Calculated properties

tetragonal AgZn2GaTe4 (silver zinc gallium telluride) [I-42m] | DFT-r2SCAN | electronic permittivity by r2SCAN 8.80
wurtsalt ZnZrN2 [P3m1] | DFT-r2SCAN | electronic permittivity by r2SCAN 7.94
PbCl2-type thorium(IV) sulfide | DFT-r2SCAN | electronic permittivity by r2SCAN 8.49
trigonal In3I2Br [P-3m1] | DFT-r2SCAN | electronic permittivity by r2SCAN 7.20
hexagonal CsTlO(CO3) [P-6] | DFT-r2SCAN | electronic permittivity by r2SCAN 4.16
zinc-blende GaSb [F-43m] | DFT-r2SCAN | electronic permittivity by r2SCAN 15.80; vs measured: electronic permittivity = 14.44
cubic Ba2Sr2Ti3GeO12 [Pn-3m] | DFT-r2SCAN | electronic permittivity by r2SCAN 5.34
orthorhombic bismuth trichloride (BiCl3) [Immm] | DFT-r2SCAN | electronic permittivity by r2SCAN 4.61
monoclinic NiSbAs [Cc] | DFT-r2SCAN | electronic permittivity by r2SCAN 26.80
rhombohedral BaSrSeS [R3m] | DFT-r2SCAN | electronic permittivity by r2SCAN 4.57
rhombohedral Na3AuS2 (sodium gold sulfide) [R-3c] | DFT-r2SCAN | electronic permittivity by r2SCAN 4.04
Rb3Nb(O2)4 [I-42m] | DFT-r2SCAN | electronic permittivity by r2SCAN 2.67
SrBiO2Br [Cmcm] | DFT-r2SCAN | electronic permittivity by r2SCAN 4.09
Y2O2Te [I4/mmm] | DFT-r2SCAN | electronic permittivity by r2SCAN 6.31
tetragonal GaAlAs2 (gallium aluminum arsenide) [P-4m2] | DFT-r2SCAN | electronic permittivity by r2SCAN 9.63
monoclinic Cs2CaSiO4 [P21/m] | DFT-r2SCAN | electronic permittivity by r2SCAN 2.97
rhombohedral CsAgF6 (cesium silver fluoride) [R-3] | DFT-r2SCAN | electronic permittivity by r2SCAN 2.83
trigonal LaTiTaO6 (lanthanum titanium tantalum oxide) [P312] | DFT-r2SCAN | electronic permittivity by r2SCAN 4.54
rhombohedral CaSnSe2 (calcium tin selenide) [R-3m] | DFT-r2SCAN | electronic permittivity by r2SCAN 8.76
triclinic NaSbBr2F2 [P-1] | DFT-r2SCAN | electronic permittivity by r2SCAN 3.36
trigonal Rb2TlI3 (rubidium thallium iodide) [P-3m1] | DFT-r2SCAN | electronic permittivity by r2SCAN 3.24
TeCl4 [Fdd2] | DFT-r2SCAN | electronic permittivity by r2SCAN 4.05
tetragonal LaCd2SbO6 [P42/n] | DFT-r2SCAN | electronic permittivity by r2SCAN 4.47
orthorhombic K3TlF4 (potassium thallium fluoride) [Fmm2] | DFT-r2SCAN | electronic permittivity by r2SCAN 2.43